rev-vdW-DF2 predicts that ordered W0.5Mo0.5STe (space group P3m1, #156) (applied [1-100]–[11-20] shear of +4.5%) has a strain energy of 9.374 meV/atom and a shear stress component of 3.091 GPa.

vdW-DF-cx predicts that fluorite-type PtGa2 (space group Fm-3m) (+0.8% biaxial strain in the (001) plane) (remark: without LO-TO splitting) has an ω_max(Γ) of 191 cm^-1.

PBE gives Sn4ZnPdY2 (space group P4/mmm, #123) a density of states within about 0.2 eV of the Fermi energy of 0.424 states/eV per atom.

PBE gives In4NPAs2 (space group Cm, #8) (Cm site ordering, fraction of unlike pairs = 46%) (remark: doubtful: it relaxed to a cell whose proportions differ from the given one's by over 8%) a density of states within about 0.4 eV of the Fermi energy of 0.106 states/eV per atom.

r2SCAN predicts that InAu3Pd (space group P3m1, #156) has an atomic volume of 20 A^3/atom.

optB86b-vdW predicts that MnCuP (space group Pnma) has a net magnetization of 0.4 μB/atom.

r2SCAN+SOC predicts that magnesium antimonide (Mg3Sb2) (space group P-3m1, #164) ([0001] axis strained uniaxially by +0.8%) has a calculated minimum direct energy gap of 1.726 eV.

PET-OMAD-S (machine-learned potential) predicts that Zr3NbN4 (space group Cmmm) has an atomic volume of 11 A^3/atom.

PBEsol predicts that AlInZn3O6 (space group R3m, #160) ([0001] axis strained uniaxially by +2%) has an atomic volume of 12 A^3/atom.

MACE-MPA-0 (machine-learned potential) gives TaAlSr2Se6 (space group C2/m, #12) (remark: without LO-TO splitting) an ω_max(Γ) of 240 cm^-1.

LDA predicts that RuRhAl2 (space group P2/m) (P2/m order) (remark: doubtful: it includes the strain energy of another functional's geometry) has a total energy with respect to the Pm-ordered phase of 3.731 meV/atom.

PBEsol predicts that ordered Sc0.125Ga0.125Al0.75N (space group C2/m, #12) has an electron effective mass m* of 0.64 mₑ.

rev-vdW-DF2 gives B1 germanium carbide an atomic volume of 11 A^3/atom.

SevenNet-0 (machine-learned potential) predicts that ordered Sn1.5Ge1.5N4 (space group R-3m, #166) has a G_VRH of 81.75 GPa, a polycrystalline Young's modulus (Hill) of 211.7 GPa, a C11 of 299.0 GPa, a C12 of 116.1 GPa, a C13 of 95.08 GPa and a C33 of 338.0 GPa.

PBEsol gives ordered LiTa0.5Nb0.5O3 (space group R-3, #148) ((0001) plane strained biaxially by -2.4%) a strain perpendicular to the (0001) plane of 1.785 %.

SevenNet-l3i5 (machine-learned potential) predicts that α-cesium chloride (space group Pm-3m, #221) has an atomic volume of 38 A^3/atom. When it is measured, the volume is 34.84 Å³/atom (diffraction).

r2SCAN gives rocksalt vanadium mononitride an atomic volume of 9 A^3/atom. Measurements on it find a volume of 8.82 Å³/atom (293 K, diffraction).

HSE06@PBE predicts that wurtzite aluminum nitride (+2.4% [0001] uniaxial strain, lateral dimensions fixed) has a calculated band gap of 5.4 eV. Measurements on unstrained AlN (wurtzite, P63mc) find a band gap of 6.2 eV (298 K).

r2SCAN predicts that m-hafnia ((001) plane strained biaxially by -1.2%) has a direction-averaged in-plane stress σip (positive for tension) of -5.499 GPa.

HSE06 predicts that Sn5Si3 (space group P-43m) (on the lattice of Sn5Ge3) has a calculated minimum direct energy gap of 0.242 eV.

rigid-ion Morse (force field) predicts that BaSrZr2O6 (space group R3m) (+1.5% biaxial strain in the (0001) plane) (remark: doubtful) has an atomic volume of 15 A^3/atom.

PBEsol predicts that cryolite-type Na3YF6 (space group P21/c) has a calculated minimum direct energy gap of 6.611 eV.

PBE gives CoReP (space group Pnma, #62) a longest P–neighbour distance in the first coordination sphere of 2.653 Å.

r2SCAN gives Pb2HfTiO6 (space group Pmm2) (remark: doubtful: it includes the strain energy of another functional's geometry) an enthalpy of formation of -2.7 eV per atom.

PBEsol gives HfGe2SiO8 (space group Pm, #6) (remark: doubtful) a hole effective mass (harmonic mean over directions) of 1.588 mₑ.

r2SCAN+rVV10 gives OsIrSe4 (space group P2/m) (at 3 GPa) a density of states within about 0.2 eV of the Fermi energy of 0.896 states/eV per atom.

GFN1-xTB (tight binding) predicts that ReMoW2S8 (space group Imm2, #44) ([100] axis strained uniaxially by -3.6%) (remark: doubtful: it relaxed to a cell whose proportions differ from the given one's by over 8%) has a density of states within about 0.4 eV of the Fermi energy of 0.233 states/eV per atom, a strain energy of 9.505 meV/atom and a uniaxial stress (tension positive) of -4.545 GPa.

PBEsol predicts that a sheet of ordered Hf0.5Ti0.5S3 (remark: doubtful) has an ionization potential of 5.7 eV.

PBE predicts that a sheet of Sn3S4Se2 (both in-plane lattice constants changed by +1%) (remark: doubtful) has an electron effective mass m* of 0.36 mₑ.

PBEsol predicts that MgZn2O3 (space group P3m1) (+3% biaxial strain in the (10-10) plane) has a strain energy of 11.71 meV/atom and a direction-averaged in-plane stress σip (positive for tension) of 5.403 GPa.

PBEsol gives alpha-pentatantalum trisilicide (space group I4/mcm, #140) ((001) plane strained biaxially by +1.6%) a cell length a of 6.609 Å, a c of 11.68 Å, a mass per unit volume of 12.87 g/cm³, a mean distance to the closest neighbouring atom of 2.573 Å, a shortest Si nearest-neighbour distance of 2.436 Å and a longest Si–neighbour distance in the first coordination sphere of 2.921 Å. Experiment gives unstrained Ta5Si3 (I4/mcm) a density of 13.06 g/cm³ (X-ray). Experiment gives unstrained Ta5Si3 (β, W5Si3 type, I4/mcm) a = 9.88, c = 5.06 Å.

RPBE gives CdMnO2 (space group P4/mmm, #123) (remark: not the ground state; doubtful: it includes the strain energy of another functional's geometry) an enthalpy of formation of -1.0 eV per atom.